Formula & Symmetry & Functional & Bulk modulus [GPa] & observed \\
\hline
Sn3RuY3 & #12 & r2SCAN meta-GGA & 81 & - \\
C22H16CoN14S2 & P-1 & r2SCAN+rVV10 & 19 & - \\
Al4InAgTe8 & #5 & r2SCAN+rVV10 & 33 & - \\
Bi2Sn6Ru & #189 & r2SCAN+rVV10 & 61 & - \\
Ni11Sc3Si4 & #194 & r2SCAN meta-GGA & 177 & - \\
C17H12Cl2N2O2Pb & #2 & r2SCAN+rVV10 & 14 & - \\
theta-Ni2Si & P63/mmc & r2SCAN meta-GGA & 228 & Ni2Si (Pbnm, Pnma): bulk modulus = 147 GPa (third-order Birch-Murnaghan fit to 75 GPa, X-ray diffraction) \\
Ca2Mn3O8 & C2/m & r2SCAN+U & 144 & bulk modulus = 130 GPa (monoclinic layered, 120 K, high-pressure neutron powder diffraction) \\
Rh3Y4 & #166 & r2SCAN meta-GGA & 91 & - \\
Al3PtPd3Ge & #146 & r2SCAN meta-GGA & 172 & - \\
Ba2InGa4Ge3 & P-4m2 & r2SCAN meta-GGA & 52 & - \\
Sn2IrLa & #71 & r2SCAN meta-GGA & 100 & - \\
PdCuAsSe2 & #36 & r2SCAN meta-GGA & 92 & - \\
FeTaB3 & #63 & r2SCAN meta-GGA & 269 & - \\
Mo4TaTi & #65 & r2SCAN meta-GGA & 229 & - \\
GaFe5Ti4 & #123 & r2SCAN meta-GGA & 176 & - \\